{"formula": "IrWO5", "sg": "Amm2", "case": "+1.6% biaxial strain in the (001) plane", "xc": "r2SCAN", "theoretical VBM–CBM gap [eV]": 0.00}
{"formula": "ScN", "sg": "P63/mmc", "case": "started as P63/mmc", "xc": "r2SCAN", "remark": "doubtful: it includes the strain energy of another functional's geometry", "E − E_rocksalt [meV per atom]": 283.3}
{"formula": "SnGeO2", "sg": "Imma", "xc": "r2SCAN+rVV10", "total energy with respect to the P4/nmm-ordered phase [meV per atom]": -10.94}
{"formula": "SnPbBr4", "sg": "P2/m", "xc": "LDA", "harmonic average of the effective mass of holes over crystal directions [m₀]": 0.900}
{"formula": "CdLaScO4", "sg": "I4mm", "xc": "PBE", "effective mass of electrons [m₀]": 0.68}
{"formula": "Cd4SeTe3", "sg": "Pmm2", "xc": "PBEsol", "theoretical VBM–CBM gap [eV]": 0.47}
{"formula": "Zn6GaAl3O12", "sg": "Cm", "xc": "PBEsol", "average volume per atom [A^3/atom]": 10.7}
{"formula": "Al3GaAs4", "sg": "P3m1", "xc": "HSE06", "theoretical VBM–CBM gap [eV]": 1.98, "measured": "Ga0.25Al0.75As (alloy, F-43m): band gap 2.0 eV (300 K, indirect, Schottky barrier photoresponse)"}
{"formula": "Ge3As4", "sg": "I-43d", "case": "+1.6% biaxial strain in the (001) plane", "xc": "r2SCAN", "E_strain [meV per atom]": 1.752, "mean in-plane stress (negative in compression) [GPa]": 0.837}
{"formula": "Al6PAs3Sb2", "sg": "P3m1", "xc": "PBE", "length of lattice vector a [Å]": 4.131, "unit cell dimension c [Å]": 20.44, "volumetric mass density [g/cm^3]": 3.635, "mean nearest-neighbour (NN) spacing [Å]": 2.497, "minimum first-shell distance around Al [Å]": 2.395, "largest Al–ligand distance in the first coordination shell [Å]": 2.690}
{"formula": "chalcopyrite MgSiN2", "sg": "I-42d", "case": "+0.75% biaxial strain in the (001) plane", "xc": "PBE", "remark": "without LO-TO splitting", "highest Γ-point phonon frequency [1/cm]": 848, "measured": "unstrained MgSiN2 (wurtzite-derived orthorhombic, Pna21): highest zone-centre phonon 1026 cm⁻¹ (powder, Raman)"}
{"formula": "B3 AlP", "xc": "GW (G0W0@PBE)", "theoretical lowest direct band-gap energy E_dir [eV]": 4.036, "measured": "smallest direct gap 3.62 eV (zincblende, 300 K, excitonic gap, photoluminescence)"}
{"formula": "TiTaC2", "sg": "P4/mmm", "case": "on the lattice of ZrTaC2", "xc": "RPBE", "mean density of states in a window of roughly ±0.2 eV centred on E_F [states/eV per atom]": 0.333, "⟨v_F⟩ [10⁵ m/s]": 6.377}
{"formula": "GeHfO3", "sg": "Amm2", "xc": "PBEsol", "theoretical VBM–CBM gap [eV]": 2.40}
{"formula": "Nb3WO8", "sg": "P2/m", "xc": "WC", "mean density of states in a window of roughly ±0.4 eV centred on E_F [states/eV per atom]": 0.453}
{"formula": "KAsO3", "sg": "Fd-3m", "xc": "PBE", "remark": "doubtful", "mean density of states in a window of roughly ±0.4 eV centred on E_F [states/eV per atom]": 0.049}